{"compound": "VSe2", "space_group": "R3m", "method": "HSE06+D3(BJ)", "V/N [A^3/atom]": 18.7}
{"compound": "YIn3GaN5", "space_group": "R3m", "method": "GGA-PBEsol", "V/N [A^3/atom]": 15.1}
{"compound": "hexagonal PtIr2Cu3", "space_group": "P-6m2", "system": "(0001)-plane biaxial strain: +1.5%", "method": "r²SCAN", "V/N [A^3/atom]": 13.6}
{"compound": "orthorhombic TiVCSi", "space_group": "Pmm2", "method": "PET-MAD-S 1.6 (machine-learned potential)", "V/N [A^3/atom]": 12.7}
{"compound": "tetragonal B4CO4", "space_group": "I-4", "method": "HISS", "V/N [A^3/atom]": 6.5}
{"compound": "monoclinic ordered Ga0.4Al0.6As", "space_group": "Cm", "system": "at a pressure of 1 GPa", "method": "DFT-LDA", "V/N [A^3/atom]": 22.0}
{"compound": "orthorhombic CdPbSnS3", "space_group": "Pmn2_1", "method": "rev-vdW-DF2", "V/N [A^3/atom]": 24.9}
{"compound": "orthorhombic Mg2CdSc6Hg3", "space_group": "Cmmm", "method": "PET-OMat-S (machine-learned potential)", "V/N [A^3/atom]": 22.2}
{"compound": "antiperovskite La3AlC", "method": "r²SCAN", "V/N [A^3/atom]": 28.5}
{"compound": "monoclinic ordered In0.5Ga0.5AsO4", "space_group": "C2", "method": "GGA-PBEsol", "remark": "doubtful: two programs disagree under PBEsol", "V/N [A^3/atom]": 15.5}
{"compound": "cubic boron nitride", "method": "rVV10", "V/N [A^3/atom]": 6.0, "lab value": "volume = 5.91 Å³/atom (diffraction)"}
{"compound": "InGa3P3Sb", "space_group": "P3m1", "system": "+1.6% biaxial strain in the (11-20) plane", "method": "HSE", "V/N [A^3/atom]": 24.3}